Computed values

[r2SCAN] orthorhombic Al3As2Ga2P3 in Imm2, no. 44, at 1 GPa (remark: without LO-TO splitting): maximum zone-center phonon frequency (no LO-TO splitting) = 439 1/cm
[PBEsol] monoclinic GeSSe2Sn2 in Cm, no. 8: average nearest-neighbor distance around Se (CN = 6) = 2.903 Å, average nearest-neighbor distance around S (CN = 6) = 2.869 Å
[r2SCAN] tetragonal AlGa2InSb4 in P-42m, no. 111: effective mass of electrons = 0.04 m_0
[r2SCAN] C15 Co2Zr, +0.8% uniaxial strain along [001]: mass density = 8.654 g/cm^3, mean NN distance = 2.552 Å, shortest center-to-vertex distance in the Co coordination polyhedron = 2.412 Å, largest Co–ligand distance in the first coordination shell = 2.425 Å, average strain perpendicular to the loading direction = -0.255 %; vs observed: unstrained Co2Zr (Fd-3m): density 8.46 g/cm³
[PET-MAD-S 1.6 (machine-learned potential)] cubic Mg7Zn in Fm-3m, no. 225: compression modulus = 40 GPa
[r2SCAN] TaIr2Cu in I4/mmm: ρ_0λ within the basal plane = 13.74 10⁻¹⁶ Ω m², ρλ figure of merit for c-axis transport = 6.277 10⁻¹⁶ Ω m²
[PBEsol] WPt in Pmma: formation energy per atom = -0.27 eV per atom
[LDA] Ga2PSb in P3m1: average DOS within approximately ±0.2 eV of the Fermi level = 0.057 states/eV per atom
[r2SCAN] CsCl2 in I4/mmm, -0.5% uniaxial strain along [100]: strain-induced change in total energy = 0.036 meV atom⁻¹, axial stress under uniaxial loading (tensile positive) = -0.055 GPa
[LDA] tetragonal Cu3SbTe4 in I-42m, no. 121: formation energy per atom = -0.01 eV per atom
[rev-vdW-DF2] orthorhombic AuCo2Fe2Ti in Imm2, no. 44, +1% biaxial strain in the (001) plane (remark: doubtful): average DOS within approximately ±0.2 eV of the Fermi level = 0.802 states/eV per atom, spin polarization P close to the Fermi level = -43.95 %, maximum atom-resolved spin moment = 2.299 μ_B
[HSE06] Au2InAlS2Se2 in C2: length of lattice vector a = 8.190 Å, lattice parameter b = 11.56 Å, length of lattice vector c = 5.862 Å, mass density = 6.165 g/cm^3, mean NN distance = 2.363 Å, lattice angle β of the conventional cell = 132.6 deg
[MACE-MPA-0 (machine-learned potential)] HfZrMoNi in P4mm: formation energy per atom = -0.26 eV per atom
[PBEsol] trigonal AuZn in P-3m1, no. 164, 3 + 3 superlattice: electron-phonon resistivity at 300 K = 7.9 μΩ-cm; vs observed: AuZn (Pm-3m): resistivity 7.9 μΩ cm (298 K)
[r2SCAN] tetragonal CuGaMo4 in I422, no. 97, on the lattice of Ta4CuGa: electron-phonon resistivity at 300 K = 123.4 μΩ-cm
[HSE06] cubic perovskite SrFeO3 in Pm-3m, +3% biaxial strain in the (110) plane, other dimensions held: net magnetization = 0.80 μ_B/atom; vs observed: unstrained SrFeO3 (Pm-3m): saturation moment per atom 0.7 μB (in a saturating field, 4 K, pulsed-field magnetization along [111])
[optB88-vdW] Sn2Ge3SeTe4 in R3m (remark: doubtful: it includes the strain energy of another functional's geometry): formation energy per atom = -0.23 eV per atom
[r²SCAN+rVV10] monoclinic AgAlCdTe3 in Cm, no. 8: formation energy per atom = -0.42 eV per atom
[r2SCAN] Zn5S3Te2 in R3m: directional harmonic mean hole mass ⟨1/m_h*⟩⁻¹ = 0.308 m_0
[r2SCAN] tetragonal AuPt2Zn in P4/mmm, no. 123: formation energy per atom = -0.28 eV per atom
[PBEsol] RhPtZnIn in Pmmm: min. optical phonon freq. at Γ (imag. as negative) = 97.02 1/cm, electron-phonon coupling constant λ = 0.151, electron MFP at 300 K = 25.02 nm
[MACE-MPA-0 (machine-learned potential)] orthorhombic Ge2Si in Imma, no. 74: V/N = 22.3 A^3/atom
[HSE06+D3(BJ)] trigonal MoS3SnTe in P3m1, no. 156: V/N = 21.1 A^3/atom
[vdW-DF-C09] monoclinic SSeSi in P2/m, no. 10: highest Γ-point phonon frequency of the simulation cell = 519.7 1/cm, E_mix (ref. SiS2 and SiSe2, both P-3m1) = 17.79 meV atom⁻¹
[HSE06] rhombohedral CoF6Lu in R-3, no. 148: maximum atom-resolved spin moment = 3.350 μ_B
[WC] cubic La3MgO in Pm-3m, no. 221: formation energy per atom = -1.24 eV per atom
[BEEF-vdW] monoclinic Ge8Hf2LuSc in Cm, no. 8: average DOS within approximately ±0.4 eV of the Fermi level = 0.315 states/eV per atom, E_mix (ref. ScHfGe4 and LuHfGe4, both Amm2) = 3.476 meV atom⁻¹
[LDA] triclinic Lu5O12TlW in P1, no. 1: theoretical energy band gap = 2.37 eV
[vdW-DF-C09] cubic Ba4Cu in Pm-3m, no. 221: V/N = 45.9 A^3/atom
[HSE06] trigonal BGa4InSb6 in P3m1, no. 156: theoretical energy band gap = 0.00 eV
[HSE06] rhombohedral CdPb2Se4Sn in R-3m, no. 166: length of lattice vector a = 4.254 Å, length of lattice vector c = 41.61 Å, mass density = 7.343 g/cm^3, mean NN distance = 2.975 Å
[HSE06] D022 Al3Nb, -1.6% biaxial strain in the (110) plane (remark: without LO-TO splitting): maximum zone-center phonon frequency (no LO-TO splitting) = 394 1/cm